Computed values

HSE06 predicts that Ga₂TeS₂ in Cc, #9 has a calculated smallest direct gap of 1.53 eV.
HSE06 predicts that InS in P63/mmc has a calculated smallest direct gap of 1.70 eV and a calculated electronic band gap E_g with SOC included of 1.70 eV. When InS (orthorhombic, Pnnm) is measured, the band gap is 2.11 eV (single crystal, 10 K, optical absorption). When InS (β, orthorhombic) is measured, the smallest direct gap is 2.58 eV.
HSE06 predicts that Ag₆TeO₈ in R3̄, #148 has a calculated smallest direct gap of 0.71 eV.
HSE06 gives Cd₄SiSe₆ in Cc, #9 a calculated smallest direct gap of 1.79 eV. Measurements on it find a band gap of 1.95 eV (monoclinic).
HSE06 predicts that HgCu₂GeTeSe₃ in Cm, #8 has a calculated smallest direct gap of 0.48 eV, a theoretical density of 6.41 g/cm3 and an energy relative to competing phases of 16 meV per atom.
HSE06 gives α-ZrS₂O₈ a calculated smallest direct gap of 5.54 eV.
HSE06 gives orthorhombic CaVO3 in Pnma a calculated smallest direct gap of 2.03 eV.
r²SCAN gives SnZnN₂ in P3m1, #156 a calculated smallest direct gap of 1.28 eV.
r2SCANh gives Sc3GaO6 in R-3 a calculated smallest direct gap of 6.06 eV, a calculated electronic band gap E_g with SOC included of 5.95 eV, a theoretical density of 4.42 g/cm3 and an energy relative to competing phases of 11 meV per atom.
HSE06 gives orthorhombic TaBiO₄ a calculated smallest direct gap of 4.57 eV, a theoretical density of 9.04 g/cm3 and an energy relative to competing phases of -34 meV per atom. In experiments on TaBiO4 (P-1), the band gap is 2.77 eV (powder, UV-visible diffuse reflectance). In experiments on TaBiO4 (phase not stated), the density is 9.149 g/cm³ (from XRD lattice parameters).
r²SCAN gives BaGa(BO3)F2 in P63/m a calculated smallest direct gap of 6.40 eV.
HSE06 predicts that Au₂CaO₄ in I4₁/a, #88 has a calculated smallest direct gap of 3.45 eV, a calculated electronic band gap E_g with SOC included of 3.28 eV, a theoretical density of 9.07 g/cm3 and an energy relative to competing phases of -156 meV per atom.
HSE06 gives W₅Cu₄O₁₇ in P1̄, #2 a calculated smallest direct gap of 2.34 eV, a theoretical density of 7.29 g/cm3 and an energy relative to competing phases of 69 meV per atom.
HSE06+D3 gives AlNd₃Te₆ in Cmc2₁, #36 (remark: 4f levels left out) a calculated smallest direct gap of 1.53 eV.
HSE06 gives BiErSr₂O₆ in P2₁/c, #14 (remark: 4f levels left out) a calculated smallest direct gap of 4.02 eV.
HSE06 predicts that Ag₃Mo₃O₁₃As in P1̄, #2 has a calculated smallest direct gap of 3.23 eV, a theoretical density of 5.26 g/cm3 and an energy relative to competing phases of -4 meV per atom.
HSE06 predicts that ZrGeTe₃ in Pnma, #62 has a calculated smallest direct gap of 0.45 eV and a calculated electronic band gap E_g with SOC included of 0.30 eV.
r2SCAN0 gives Ca₂Li₃SbO₆ in C2/m, #12 a calculated smallest direct gap of 6.39 eV, a theoretical density of 3.86 g/cm3 and an energy relative to competing phases of 29 meV per atom.
HSE06 gives AlNd₃Se₆ in Cmc2₁, #36 (remark: 4f levels left out) a calculated smallest direct gap of 2.55 eV.
HSE06 predicts that In₂CdGeN₄ in Pmn2₁, #31 has a calculated smallest direct gap of 1.44 eV.
HSE06 predicts that InAsTe₃ in P2₁/c, #14 has a calculated smallest direct gap of 1.08 eV.
HSE06 predicts that ZrMgO₃ in R3̄, #148 has a calculated smallest direct gap of 6.34 eV, a calculated electronic band gap E_g with SOC included of 6.31 eV, a theoretical density of 4.70 g/cm3 and an energy relative to competing phases of 65 meV per atom.
HSE06 gives Cd₃AgCl₈ in C2/m, #12 a calculated smallest direct gap of 1.12 eV and a calculated electronic band gap E_g with SOC included of 1.02 eV.
HSE06 predicts that TlCsSiSe₃ in C2/m, #12 has a calculated smallest direct gap of 3.07 eV.
HSE06 predicts that ZnMg₂BN₃ in P6₃/mmc, #194 has a calculated smallest direct gap of 2.10 eV.
HSE06 predicts that MgZnTeSe in P3m1 has a calculated smallest direct gap of 2.54 eV and a calculated electronic band gap E_g with SOC included of 2.25 eV.
HSE06 predicts that MnSc2Se4 in Fd-3m has a calculated smallest direct gap of 1.89 eV.
HSE06 gives HgAl2S4 in I-4 a calculated smallest direct gap of 3.29 eV.
HSEsol predicts that Ga₂GeTe in I4̄2d, #122 has a calculated smallest direct gap of 1.10 eV, a theoretical density of 5.45 g/cm3 and an energy relative to competing phases of -15 meV per atom.
HSE06 gives Bi₂Ba₅O₂ in Cc, #9 a calculated smallest direct gap of 1.46 eV.
HSE06 gives SrNb4O10 in P1 a calculated smallest direct gap of 0.97 eV.
HSE06 gives Bi₂O₂S in Pnnm, #58 a calculated smallest direct gap of 2.04 eV.